NiSc₆Te₂ (P6̄2m, no. 189) by DFT-LDA → calculated E_gap 0.00 eV; vs observed: band gap = 0 eV (a metal, no gap)
In₂Ag (R3m, no. 160), pressure: 1 GPa by DFT (PBE) → density of electronic states g(E) within roughly 0.2 eV on either side of the Fermi level 0.391 states/eV per atom
CrMn₄O₈ (C2/m, no. 12) by PBE+U → mean atomic volume 12.2 Å³/atom
ordered In₀.₅Ga₁.₅O₃ (Cm, no. 8), +2.4% [001] uniaxial strain by PET-OMat-S (machine-learned potential) → elastic strain energy 4.266 meV atom⁻¹, uniaxial stress (tension positive) 4.738 GPa